Formula & Symmetry & Case & Functional & Remark & Result & measured \\
\hline
CoTi2Se4 & C2/m & - & r²SCAN & - & volume 19.0 Å³/atom & - \\
V$_{6}$Ta$_{2}$Hf & P$\bar{3}$m1, No. 164 & - & GGA-PBE & - & density 10.07 g/cm³; energy above competing phases 21 meV/atom; cohesive energy 6.16 eV/atom; states at Fermi level 2.14 per eV per atom & - \\
AgLiCs$_{2}$Cl$_{4}$ & I$\bar{4}$2d, No. 122 & - & HSE & - & computed least direct gap 5.05 eV & - \\
Cr$_{2}$NiS$_{4}$ & I4$_{1}$md, No. 109 & - & r²SCAN & - & largest atomic moment 2.67 μB; magnetisation 0.39 T & Cr2NiS4 (monoclinic, C2/m): ordered moment = 2 μB (for Cr, neutron diffraction) \\
Mg$_{2}$YbAs$_{2}$ & P$\bar{3}$m1, No. 164 & - & r²SCAN & - & bulk modulus 57 GPa & - \\
ZrTa6B4C5 & R3m & - & r²SCAN & - & magnetic moment 0.00 μB/atom & - \\
double perovskite barium nickel tungstate & - & - & r²SCAN & - & shear modulus 76 GPa; Young's modulus 195 GPa & - \\
LiGdSiS4 & I222 & - & r²SCAN & - & magnetic moment 0.00 μB/atom & - \\
NiPmO$_{3}$ & Pnma, No. 62 & - & r2SCAN+U & - & formation energy -2.46 eV/atom & - \\
AcCsTe$_{2}$ & R$\bar{3}$m, No. 166 & - & GGA-PBE & - & density 5.44 g/cm³; cohesive energy 3.82 eV/atom & - \\
Al$_{6}$LuGd & Fm$\bar{3}$m, No. 225 & - & r²SCAN & - & largest atomic moment 7.14 μB; magnetisation 0.00 T; size of the spin polarisation at Fermi level 0.0 %; lead of parallel spins over the best other order -48 meV per magnetic atom & - \\
TiVNi2Sb2 & I-42d & - & r²SCAN & the magnetic order is undecided & magnetic moment 0.00 μB/atom & - \\
(PH2Cl)(PCl3)(POCl3)·H2O & P1 & - & r2SCAN+rVV10 & - & magnetic moment 0.00 μB/atom & - \\
HgEu & Pm$\bar{3}$m, No. 221 & - & r²SCAN & - & magnetic moment 0.00 μB/atom & - \\
MgZn(CN2)2 & R-3m & - & HSE & - & computed least direct gap 4.42 eV; density 3.25 g/cm³; energy above competing phases 42 meV/atom & - \\
K3AuSn4 & Pmmn & - & HSE & - & computed band gap 0.79 eV & - \\
SnIrS & P21/c & - & GGA-PBEsol & - & density 10.24 g/cm³ & - \\
barium titanium sulfide (BaTiS$_{3}$) & P6$_{3}$mc, No. 186 & - & HSE & - & computed band gap 0.74 eV & BaTiS3 (quasi-1D hexagonal, P63cm): band gap = 0.35 eV (polarised infrared transmission) \\
NaBeSO$_{5}$H & P2$_{1}$/c, No. 14 & - & DD-r2SCANH & - & excess of the least direct gap over the band gap by DD-r2SCANH 0.10 eV & - \\
Pd$_{2}$Fe$_{5}$O$_{12}$ & P$\bar{1}$, No. 2 & - & r2SCAN+U & - & volume 10.8 Å³/atom & - \\
Pd$_{2}$MnF$_{6}$ & Pbca, No. 61 & - & r2SCAN+U & - & magnetic moment 0.00 μB/atom & - \\
FeBrF$_{2}$ & Immm, No. 71 & - & r2SCAN with spin-orbit coupling in second variation & - & orbital moment of the most magnetic atom in r2SCAN 0.035 μB & - \\
Zr$_{6}$O & R$\bar{3}$, No. 148 & - & r²SCAN & - & volume 20.4 Å³/atom & - \\
Ba2ThGeO6 & Fm-3m & - & r²SCAN & - & computed band gap 5.00 eV & - \\
Pd3PbBiS2 & R-3m & compare: mixture & PBE against the same mixture & - & energy in PBE above the mixture of its competing phases 18 meV per atom & - \\
LiBiF6 & R-3 & - & r2SCAN+rVV10 & - & bulk modulus 28 GPa & - \\
Al$_{7}$C$_{3}$N$_{3}$ & P6$_{3}$mc, No. 186 & - & r²SCAN & - & density 3.08 g/cm³; energy above competing phases 110 meV/atom; cohesive energy 5.56 eV/atom; states at Fermi level 0.10 per eV per atom & density = 3.046 g/cm³ \\
InPt$_{2}$Sr$_{2}$ & C2/c, No. 15 & - & r²SCAN & - & volume 25.2 Å³/atom & volume = 24.86 Å³/atom (diffraction) \\
SnO & Pmn21 & - & HSE & - & computed band gap 2.08 eV & SnO (P4/nmm): band gap = 0.7 eV \\
Rb2LiPO4 & Cmc21 & - & r²SCAN & - & density 3.63 g/cm³; energy above competing phases -20 meV/atom; cohesive energy 4.67 eV/atom & - \\
tin selenide (SnSe) & P4/nmm, No. 129 & - & HSE & - & computed band gap 0.13 eV & SnSe (orthorhombic distorted rocksalt): band gap = 0.9 eV \\
zinc molybdate (ZnMoO$_{4}$) & P6$_{3}$mc, No. 186 & - & r²SCAN & - & volume 25.5 Å³/atom & ZnMoO4 (P-1): volume = 14.27 Å³/atom (diffraction) \\